Compound & Symmetry & System & Method & Volume per atom [A^3/atom] & measured \\
\hline
Sc3AlC & Cmmm & - & DFT-PBEsol & 17.9 & - \\
MgHgZn2Se4 & I-42m & - & DFT (LDA) & 23.9 & - \\
cubic NbCu$_{3}$ & Pm-3m, No. 221 & - & DFT-PBEsol & 13.4 & - \\
triclinic Na$_{2}$CdZn$_{3}$AlGaO$_{8}$ & P1, No. 1 & - & DFT-r2SCAN & 12.7 & - \\
tetragonal In$_{4}$GeSb$_{2}$S & I-42m, No. 121 & - & DFT-HSE06 & 31.4 & - \\
tetragonal Rb$_{2}$CrF$_{5}$ & P4/mmm, No. 123 & +4.5% (001) biaxial strain & PET-OMat-S+D3(BJ) (machine-learned potential) & 21.0 & unstrained Rb2CrF5 (Pnma): volume 16.11 Å³/atom (diffraction) \\
trigonal ZnIn$_{2}$GeO$_{6}$ & P-3m1, No. 164 & - & r2SCAN+D3(BJ) & 12.4 & - \\
cubic MgZnTl$_{2}$F$_{6}$ & Fm-3m, No. 225 & - & DFT-PBEsol & 13.7 & - \\